First-principles data

La2YScO6 (#187) (-3% strain applied along the [0001] axis) was studied in r2SCAN, where its atomic volume equals 19.3 Å³/atom.
Within SevenNet-0 (machine-learned potential), Mn13Fe3 (#38) (ε_biax = -1.2% in the (100) plane) is found to have an atomic volume of 10.7 Å³/atom.
BaSrMgS2I2 (#63) was studied in r2SCAN, where its atomic volume equals 31.0 Å³/atom.
Within r2SCAN, Ba2Pt4GeSb3 (#115) (ε_biax = +2.4% in the (110) plane) is found to have an atomic volume of 23.9 Å³/atom.
AgBC4PN3 (#160) was studied in PBEsol, where its atomic volume equals 20.0 Å³/atom.
Within TPSS, Sb2RuTiO6 (C2/m) is found to have an atomic volume of 12.8 Å³/atom.
AuCuS (#63) was studied in PET-OMAD-S (machine-learned potential), where its atomic volume equals 17.8 Å³/atom.
Fe2CoNi3 (#10) was studied in PET-OMat-S (machine-learned potential), where its atomic volume equals 11.1 Å³/atom.
Sc2MnIr3 (#164) was studied in PET-OMat-S (machine-learned potential), where its atomic volume equals 15.9 Å³/atom.
Sc4Ni6SnGe3 (#6) (under 4.5 GPa) was studied in PBEsol, where its atomic volume equals 14.5 Å³/atom.
Sc4ZrN5 (#87) (ε_biax = -1% in the (100) plane) was studied in PBEsol, where its atomic volume equals 11.1 Å³/atom.
VPt3Se6Te2 (#156) (+2% strain applied along the [11-20] axis) was studied in r²SCAN+D3(BJ), where its atomic volume equals 21.8 Å³/atom.
W3Mo4 (#42) was studied in MACE-MPA-0 (machine-learned potential), where its atomic volume equals 15.8 Å³/atom.
Within HSE06, In4AlAs5 (#8) (ε_biax = +1.5% in the (100) plane) is found to have an atomic volume of 27.7 Å³/atom.
Cd3Al2S5Se (#146) was studied in SevenNet-l3i5 (machine-learned potential), where its atomic volume equals 25.6 Å³/atom.
Co6Ag (#12) was studied in EAM (force field), where its atomic volume equals 12.1 Å³/atom.
Hf4Co2Cu (#166) was studied in r2SCAN, where its atomic volume equals 17.2 Å³/atom.
Within TM, BaAuAgGe2 (#119) is found to have an atomic volume of 22.0 Å³/atom.
Within r2SCAN, rubidium lithium molybdate (RbLiMoO4) (#159) is found to have an atomic volume of 17.9 Å³/atom.
cerium fluorosulfide (CeSF) (#194) was studied in MS1, where its atomic volume equals 18.9 Å³/atom. When CeSF (P4/nmm) is measured, the volume is 18.45 Å³/atom (diffraction).
Within PBEsol, Ga4Y3N7 (#160) is found to have an atomic volume of 11.5 Å³/atom.
FeAl (Pm-3m) (+0.8% biaxial strain in the (111) plane) was studied in PBEsol, where its atomic volume equals 11.7 Å³/atom. In the lab, unstrained FeAl (Pm-3m) shows a volume of 12.32 Å³/atom (diffraction).
lanthanum yttrium oxide (LaYO3) (#187) (ε_biax = +0.8% in the (0001) plane) was studied in PBEsol, where its atomic volume equals 20.5 Å³/atom.
Within HSE06+D3, Hf3Pt2S7Se3 (P3m1) is found to have an atomic volume of 21.9 Å³/atom.